| Crystal | Space group | Method | Remark | Result | expt. |
|---|---|---|---|---|---|
| Cs2LiCeI6 | Fm-3m | r2SCAN+U | the magnetic order is undecided | largest atomic magnetic moment 1.03 μB; saturation magnetic polarisation Js 0.03 T; energy change from FM to the most stable non-FM ordering 0.0 meV per magnetic atom | - |
| ordered Ba0.2Sr0.8O | I4/m | PBEsol, Reuss's bound at 300 K | - | Reuss lower bound on the bulk modulus at room temperature from GGA-PBEsol 84.4 GPa | - |
| LuB2C2 | P4/mbm | r2SCAN | - | E_f -0.5 eV atom⁻¹ | - |
| CaBe2N2 | I4/mcm | HSE06 | - | volume 10 Å³/atom | volume = 10.64 Å³/atom (diffraction) |